First-principles data

Formula	Symmetry	System	Method	Remark	Result	experiment
Pd₂NiTi₃Ge₃	Amm2, No. 38	-	DFT-PBEsol	-	bulk modulus 171 GPa	-
ordered GaTe₀.₂₅Se₀.₅S₀.₂₅	Cm, No. 8	-	r²SCAN+rVV10	-	electron effective mass 0.19 m_e	-
Pd₅Mg	Cmmm, No. 65	-	DFT-r2SCAN	-	lattice constant a 3.860 Å; lattice constant b 11.87 Å; lattice constant c 3.943 Å; density 10.23 g/cm³; mean distance to the nearest neighbour 2.758 Å; shortest distance from Pd to its first shell of neighbours 2.756 Å	-
TaP₂	Immm, No. 71	-	DFT-r2SCAN	-	calculated band gap 0.00 eV	-
AlCuZnHf	F4̄3m, No. 216	-	MS0	-	volume 15.1 Å³/atom	-
rock salt PbSe	-	+0.5% biaxial strain in the (110) plane	DD-r²SCANH+SOC	doubtful: the gap is so narrow that the bands may be crossed or inverted	calculated band gap 0.14 eV	unstrained PbSe (Fm-3m): band gap 0.28 eV (direct)
Al₂Ga₄InP₇	R3m, No. 160	-	DFT-r2SCAN	-	lowest optical phonon at the zone centre (negative if imaginary) 43.67 cm⁻¹; mean lattice thermal conductivity at 300 K 35.73 W/(m K); lattice thermal conductivity across the c axis at 300 K 42.30 W/(m K); mean lattice thermal conductivity at 300 K with a single isotope of each element 36.71 W/(m K)	-
Y₂C₃N₆	C2/m, No. 12	-1.5% biaxial strain in the (001) plane	DFT-HSE06	-	lattice constant a 14.08 Å; lattice constant b 3.735 Å; lattice constant c 5.225 Å; density 3.616 g/cm³; mean distance to the nearest neighbour 1.419 Å; shortest distance from C to its first shell of neighbours 1.200 Å	-
Rb₂TeBr₄	I4/mmm, No. 139	on the lattice of Rb2SeBr4	DFT-HSE06	without LO-TO splitting	highest zone-center phonon 163 cm-1	-
HgCdMgSeTe₂	P1, No. 1	-	DFT-PBEsol	doubtful: it relaxed to a cell whose proportions differ from the given one's by over 8%	volume 31.6 Å³/atom	-
ordered In₀.₂Al₀.₈P₀.₄Sb₀.₆	R3m, No. 160	at 4 GPa	DFT-PBEsol	-	volume 25.0 Å³/atom	-
Cu₆AgSi	P6̄m2, No. 187	-	DFT-PBEsol	-	lowest optical phonon at the zone centre (negative if imaginary) 80.88 cm⁻¹; resistivity from phonons at 300 K (in the basal plane) 9.530 μΩ cm; resistivity from phonons at 300 K (along c) 5.287 μΩ cm; electron-phonon coupling constant λ 0.250; electrons' mean free path at 300 K 16.17 nm	-
AuCaO₂	C2/m, No. 12	-	DFT-HSE06	-	calculated band gap 2.19 eV	-
Cs4Hg2PAs	P-6m2	-	DFT (LDA)	doubtful: it includes the strain energy of another functional's geometry	formation energy -0.20 eV/atom	-
Be₃Fe	P4/mmm, No. 123	-1.6% uniaxial strain along [110]	DFT-HSE06	not the ground state; doubtful: it relaxed to a cell whose proportions differ from the given one's by over 8%	density of states within about 0.4 eV of the Fermi level 0.241 states/eV per atom; highest zone-centre vibration of the computed cell 598.1 cm⁻¹; largest spin moment on one atom 2.346 μB; energy relative to the unstrained cell 1.560 meV/atom; uniaxial stress, positive in tension -3.670 GPa	-
Al₂B	P6₃/mmc, No. 194	on the lattice of Al2C	DFT-r2SCAN	-	density of states within about 0.2 eV of the Fermi level 0.287 states/eV per atom	-
FeLaSr₂O₆	Fm3̄m, No. 225	on the lattice of Ba2LaFeO6	DFT-HSE06	-	magnetic moment 0.30 μB/atom	-
InGa5BSb7	R3m	-	PET-OMat-S+D3(BJ) (machine-learned potential)	-	shear modulus (Hill average) 26.54 GPa; Young's modulus (Hill average) 67.96 GPa; elastic constant C11 88.67 GPa; elastic constant C12 32.69 GPa; elastic constant C13 29.04 GPa; elastic constant C33 105.8 GPa	-
BaSrPt2Ge6	Amm2	-1.5% uniaxial strain along [001], other dimensions held	DFT-PBEsol	-	density of states within about 0.2 eV of the Fermi level 0.319 states/eV per atom; energy relative to the unstrained cell 2.110 meV/atom; uniaxial stress, positive in tension -2.251 GPa	-
NbSiAs	P4/nmm, No. 129	-	DFT-PBEsol	doubtful	resistivity from phonons at 300 K (in the basal plane) 36.21 μΩ cm; resistivity from phonons at 300 K (along c) 47.24 μΩ cm; electron-phonon coupling constant λ 0.174; electrons' mean free path at 300 K 13.33 nm	resistivity 410 μΩ cm (300 K)
L12 InPt₃	-	+2.25% uniaxial strain along [111]	SCAN+rVV10	-	volume 15.7 Å³/atom	unstrained InPt3 (Pm-3m): volume 15.86 Å³/atom (diffraction)
TlY₂RbSe₄	P6̄m2, No. 187	-	DFT-PBEsol	-	long-wavelength refractive index (mean over directions) 2.621; birefringence (extraordinary less ordinary index) -0.168	-
PbLaAuSeTe2	Cmcm	-	PET-OMAD-S (machine-learned potential)	-	formation energy -0.81 eV/atom	-
ordered ZnS₀.₂₅Se₀.₂₅Te₀.₅	Cm, No. 8	-1.5% uniaxial strain along [010]	DFT-r2SCAN	-	energy relative to the unstrained cell 1.347 meV/atom; uniaxial stress, positive in tension -1.175 GPa	-
IrRh7	Fm-3m	-	rMS-RPBEl	-	volume 13.7 Å³/atom	-
SnTi₂AsTe₂	P4̄m2, No. 115	-	rVV10	-	bulk modulus 78 GPa	-
BeLiAs	P6₃mc, No. 186	-	DFT (LDA)	-	hole mass (harmonic mean over directions) 0.221 m_e	-
ordered CuGaSe₀.₅S₀.₅Te	C2, No. 5	-	MACE-MPA-0+D3(BJ) (machine-learned potential)	-	formation energy -0.36 eV/atom	-
SnSSe	I2₁2₁2₁, No. 24	-	DFT (LDA)	doubtful: it relaxed to a cell whose proportions differ from the given one's by over 8%	formation energy -0.31 eV/atom	-
Ta₆CN₂	P3̄1m, No. 162	-	HISS+SOC	-	calculated band gap 0.00 eV	-
In4AlSb5	I-4m2	+1.5% shear strain between [110] and [001]	DFT-PBEsol	-	lowest optical phonon at the zone centre (negative if imaginary) 33.98 cm⁻¹	-
Tl₃Sr₂BaS₃Cl₃	Cm, No. 8	-2% biaxial strain in the (001) plane	DFT-PBEsol	-	volume 30.3 Å³/atom	-